Ca2Zn5O7 [R3m]; PBE; calculated minimum vertical band gap 1.071 eV
SrTiSi2 [Pmc21], pressure: 2 GPa; PBEsol; cell volume per atom 21.0 Å3/atom
Hf3InN4 [Pm-3m]; r2SCAN; K0 237 GPa
ZrNbO4 [P4/mmm], ε_[001] = +0.8%, uniaxial; PET-OMat-S (machine-learned potential); cell volume per atom 11.0 Å3/atom
V2PdNiSi2 [R3m]; PBEsol; heat of formation -0.07 eV per atom
InY3Al2N6 [P3m1]; SCAN; CBM effective mass 0.25 m_e
Sc2InGaO6 [P-3m1], under biaxial strain of +1.6% in the (0001) plane; PBEsol; hole eff. mass (directional harmonic avg.) 0.636 m_e; energy difference ΔE with respect to the unstrained lattice 7.351 meV per atom; half-trace of the in-plane stress tensor (compression negative) 6.001 GPa
FeB-type HfSi [Pnma]; MACE-MPA-0 (machine-learned potential); cell volume per atom 17.0 Å3/atom; vs observed: volume 16.97 Å³/atom (diffraction)
In6AlP7 [I-4m2], +4.5% biaxial strain in the (001) plane, other dimensions held; LDA; mean nearest-neighbour distance 2.567 Å; smallest first-neighbour distance of aluminum 2.471 Å; first-shell Al bond distance (max.) 2.471 Å
NaAsSeTe [P3m1]; AM05; CBM effective mass 0.26 m_e
MoSiC2 [P63mc]; LDA; DOS near EF (about ±0.2 eV) 0.353 states/eV per atom
B20 RhSi [P213]; PET-OMat-S (machine-learned potential); K0 212 GPa